DFT results

crystal; space group; system; measured; theory; remark; result
MnFe6Pd; #123; -; -; DFT (PBEsol); -; "density of electronic states g(E) within roughly 0.2 eV on either side of the Fermi level 1.159 states/eV per atom; spin polarization near EF 7.87 %; maximum local spin moment 2.424 Bohr magnetons"
GeSi3; #10; -0.8% biaxial strain in the (100) plane; -; Tersoff (force field); -; "energy relative to the unstrained structure 1.705 meV/atom; mean in-plane stress (negative in compression) -1.684 GPa"
Sr2HfSnO6; #12; at 4 GPa; -; DFT (PBEsol); -; "lattice parameter a 9.839 Å; b 5.688 Å; lattice parameter c 5.731 Å; density 7.235 g/cm³; nearest-neighbor distance averaged over all atoms 2.132 Å; shortest O–X distance (X in the first shell) 2.045 Å"
SnGe7Pb4; #156; -; -; PET-MAD-S 1.6 (machine-learned potential); -; bulk elastic modulus 47 GPa
Hf3S4Se2; #164; +2% biaxial strain in the (0001) plane; -; SevenNet-0+D3(BJ) (machine-learned potential); -; "energy relative to the unstrained structure 7.803 meV/atom; mean in-plane stress (negative in compression) 2.763 GPa"
HfZr3C4; #12; -; -; revPBE; -; density of electronic states g(E) within roughly 0.2 eV on either side of the Fermi level 0.146 states/eV per atom
fcc Ag; -; at 1.5 GPa; Ag (Fm-3m) at ambient pressure: volume 16.87 Å³/atom (diffraction); PBE+D3(BJ); -; mean atomic volume 17 Å³/atom
SnSSe; -; sheet; -; PET-MAD-S 1.6 (machine-learned potential); -; formation energy per atom -0.4 eV atom⁻¹
VZrSSe3; #156; -; -; rev-vdW-DF2; -; "density 5.258 g/cm³; nearest-neighbor distance averaged over all atoms 2.557 Å; lattice parameter a 3.558 Å; lattice parameter c 11.84 Å; ⟨d⟩ from the Zr site to its 6 NNs 2.662 Å"
spinel CdAl2O4; -; -; -; SevenNet-l3i5 (machine-learned potential); -; ΔE relative to Cmcm -99.32 meV/atom
1T-NbSe2; #164; -1% biaxial strain in the (0001) plane; -; PBE+D3(BJ); -; lattice strain Δd/d0 of the (0001) planes 0.511 %
As2Se3; #14; -; As2Se3 (phase not stated): smallest direct gap 2.0 eV (single crystal, 300 K, optical absorption); PBE+D3(BJ); -; calculated minimum direct band gap 1.112 eV
HfO2; P-3m1; -; -; PBE+D3(BJ); -; "nearest-neighbor distance averaged over all atoms 2.108 Å; lattice parameter a 3.240 Å; lattice parameter c 4.662 Å; ⟨d⟩ from the O site to its 3 NNs 2.108 Å"
Hf2GeSiO8; #35; -; -; LAK; doubtful: it includes the strain energy of another functional's geometry; formation energy per atom -3.0 eV atom⁻¹
GeSiO4; #4; -; -; DFT (PBE); -; "lattice parameter a 5.064 Å; b 5.100 Å; lattice parameter c 7.135 Å; density 2.969 g/cm³; nearest-neighbor distance averaged over all atoms 1.685 Å; lattice angle β of the conventional cell 90.28 °"
ZrSn3S8; R-3m; +2.4% uniaxial strain along [0001]; -; PET-OMat-S (machine-learned potential); -; mean atomic volume 25 Å³/atom
Pb2TiSnO6; #123; -; -; SCAN; doubtful: it includes the strain energy of another functional's geometry; formation energy per atom -2.1 eV atom⁻¹
Sc2GaAlN4; #8; -; -; DFT (LDA); -; calculated minimum direct band gap 1.413 eV
AuGaSSe; #160; on the lattice of AuSbSSe; -; PBE+D4; -; calculated band gap 0.0 eV
LuNbO4; #115; -; -; MACE-MPA-0 (machine-learned potential); without LO-TO splitting; ω_max(Γ) 629 cm^-1
Sn3Se2Te; #164; -1.5% biaxial strain in the (0001) plane; -; DFT (PBEsol); -; "energy relative to the unstrained structure 3.110 meV/atom; mean in-plane stress (negative in compression) -1.130 GPa"
tetragonal LaC2; I4/mmm; -; -; DFT (r2SCAN); -; lowest ω_opt(Γ) (< 0 if imaginary) 288.9 cm^-1
Hf2NbO6; #164; -; -; MACE-MPA-0 (machine-learned potential); -; mean atomic volume 11 Å³/atom
Al7P2As5; #160; -; -; PET-OMat-S (machine-learned potential); -; formation energy per atom -0.5 eV atom⁻¹